Simulation summary

hybrid DFT (HSE06) gives the neutral Sr vacancy (VSr) in SrRu2BGe2 (P4/mmm) (relative to the pure elements, supercell of 24 atoms) (remark: doubtful: it includes the strain energy of another functional's geometry) a formation energy of 2.28 eV.
DFT (PBEsol) predicts that Cd3Zn2S3Se2(100) (Imm2) (4.0-Å-thick slab) has a surface energy of 0.34 J/m2.
SevenNet-l3i5 (machine-learned potential) gives Ni2CuAl (I-4m2) a shear modulus (Hill average) of 53.23 GPa, a Young's modulus (Hill average) of 145.9 GPa, an elastic constant C11 of 216.4 GPa, an elastic constant C12 of 181.1 GPa, an elastic constant C13 of 164.5 GPa and an elastic constant C33 of 237.4 GPa.
DFT (r2SCAN) predicts that Mn3Ge(0001) (P6_3/mmc) (4.1-Å-thick slab) (remark: doubtful: it includes the strain energy of another functional's geometry) has a surface energy of 1.84 J/m2.
MGGAC gives BaGa2Al4(100) (Cmmm) (9.0-Å-thick slab) (remark: doubtful) a density of states within about 0.2 eV of the Fermi level of 0.372 states/eV per atom.
MACE-MPA-0 (machine-learned potential) gives Zn5STe4(100) (Imm2) (8.4-Å-thick slab) a surface energy of 0.19 J/m2.
r2SCAN+SOC predicts that the neutral Pt vacancy (VPt) in TiPtNiZn (I-4m2) (relative to the pure elements, supercell of 32 atoms) has a formation energy of 3.03 eV.
DFT (r2SCAN) predicts that Si substituting for Al (SiAl) in In2AlPSb2 (I-4m2) (on 1 of 5 sublattice sites) has a lattice constant a of 4.386 Å, a lattice constant c of 18.76 Å, a mean distance from the doped site to its 4 nearest neighbours of 2.625 Å and a change in volume per atom of 0.557 %.
mTASK gives SiP (R-3m) a theoretical band gap of 1.51 eV. Measurements on SiP (Cmc21) find a band gap of 1.71 eV.
DFT (PBEsol) predicts that Sr2Pd4As3(100) (I-4m2) (4.3-Å-thick slab) has a work function of 3.80 eV.
r2SCAN+SOC gives the (101) surface of LaTiSb2 (P4/nmm) (11.9 Å film) a surface energy of 0.98 J/m2.
EV93 predicts that Co substituting for Cu (CoCu) in Sc4Rh2AuCu (R-3m) (on 1 of 4 sublattice sites) has a density of states within about 0.4 eV of the Fermi level of 0.643 states/eV per atom.